DFT results

DFT (r2SCAN) predicts that In2NP (P3m1) (biaxially strained by -1.5% in the (0001) plane) has a min. optical phonon freq. at Γ (imag. as negative) of 41.13 cm-1.

DFT (r2SCAN) gives Ca3STe2 (P-3m1) a G_VRH of 30.10 GPa, a polycrystalline Young's modulus (Hill) of 74.00 GPa, an elastic constant C11 of 82.28 GPa, an elastic constant C12 of 24.77 GPa and an elastic constant C13 of 29.47 GPa.

DFT-PBEsol gives SrMgZn2Ga2 (P-3m1) an in-plane ρ_0 × λ (⊥ c) of 14.24 10⁻¹⁶ Ω m², a product of resistivity and electron mean free path along the c direction of 16.96 10⁻¹⁶ Ω m², a Poisson's ratio (Voigt–Reuss–Hill average) of 0.257, a polycrystalline longitudinal sound velocity of 4.283 km s⁻¹, a speed of sound (shear waves, polycrystal) of 2.451 km s⁻¹ and a Debye characteristic temperature from elastic data of 298.0 K.

MACE-MPA-0 (machine-learned potential) predicts that BaSrNi2Si2 (Imma) (remark: doubtful: it relaxed to a cell whose proportions differ from the given one's by over 8%) has a heat of formation of -0.46 eV per atom.

DFT (LDA) predicts that NaO2Cl (C2/c) (uniaxially strained by -0.5% along [001]) has a volume per atom of 13.6 Å3/atom.

hybrid DFT (HSE06) gives InAl4SbAs4 (R3m) ((11-20) in-plane biaxial strain of +1%, no out-of-plane cell relaxation) a calculated direct band gap of 1.179 eV, an energy relative to the unstrained structure of 2.521 meV atom⁻¹ and an average in-plane normal stress (+ tensile, − compressive) of 1.568 GPa.

DFT (r2SCAN) gives Ni3Co2Cu (P-3m1) a DOS within ~0.2 eV of E_F of 1.005 states/eV per atom, a spin polarisation in the vicinity of the Fermi level of -68.99 % and a maximum site-projected spin moment of 2.095 μ_B.

hybrid DFT (HSE06) gives Rb2MoO2S2 (C2/c) a calculated E_gap of 3.24 eV.

LAK gives LiHfPtAl (F-43m) a volume per atom of 15.8 Å3/atom.

hybrid DFT (HSE06) gives Ir3Mg (Cmmm) (remark: without LO-TO splitting) a highest-frequency Γ mode without LO–TO splitting of 328 cm-1.

DFT (r2SCAN) gives Li2YBiTe4 (P2/m) a volume per atom of 29.5 Å3/atom.

PET-OMAD-S (machine-learned potential) predicts that Ag2HgGeS2Te2 (Fmm2) has a G_VRH of 12.45 GPa, a polycrystalline Young's modulus (Hill) of 34.46 GPa, a Poisson's ratio (Voigt–Reuss–Hill average) of 0.384, a polycrystalline longitudinal sound velocity of 3.244 km s⁻¹, a speed of sound (shear waves, polycrystal) of 1.407 km s⁻¹ and a Debye characteristic temperature from elastic data of 158.3 K.

LAK predicts that Ga2AlPSb2 (Imm2) has a calculated E_gap of 1.12 eV.

DFT (LDA) gives In2Ga2As3Sb (P3m1) (uniaxially strained by +1.6% along [1-100]) a min. optical phonon freq. at Γ (imag. as negative) of 29.44 cm-1.

DFT (LDA) gives AgCu2Al (I4/mmm) a heat of formation of -0.11 eV per atom.

DFT (r2SCAN) predicts that Mg2IrCuN2 (Pmmm) has a volume per atom of 13.4 Å3/atom.

DFT-PBEsol predicts that InCu4Sn (F-43m) has a DOS within ~0.2 eV of E_F of 0.234 states/eV per atom.

Experimentally, RbAuSe (Cmcm) has a volume of 31.76 Å³/atom (diffraction). DFT-PBEsol gives RbAuSe (Cmcm) a volume per atom of 31.8 Å3/atom.

r2SCAN+D4 gives strontium nitride (Sr3N2) (C2/m) a volume per atom of 21.1 Å3/atom.

PET-MAD-S 1.6 (machine-learned potential) predicts that SrCu2GaSn (Imm2) has a min. optical phonon freq. at Γ (imag. as negative) of 73.01 cm-1.

SevenNet-0 (machine-learned potential) predicts that MgCu4P2 (P42/mnm) ((001) in-plane biaxial strain of -2.4%, no out-of-plane cell relaxation) has an energy relative to the unstrained structure of 12.13 meV atom⁻¹ and an average in-plane normal stress (+ tensile, − compressive) of -6.513 GPa.

hybrid DFT (HSE06) predicts that IrPt4 (I4/m) has a calculated E_gap of 0.00 eV.

DD-RSH-CAM gives LiNaO (P4/nmm) a calculated direct band gap of 5.117 eV.

hybrid DFT (HSE06) predicts that HfPtPdAu (I-4m2) (remark: without LO-TO splitting) has a highest-frequency Γ mode without LO–TO splitting of 168 cm-1.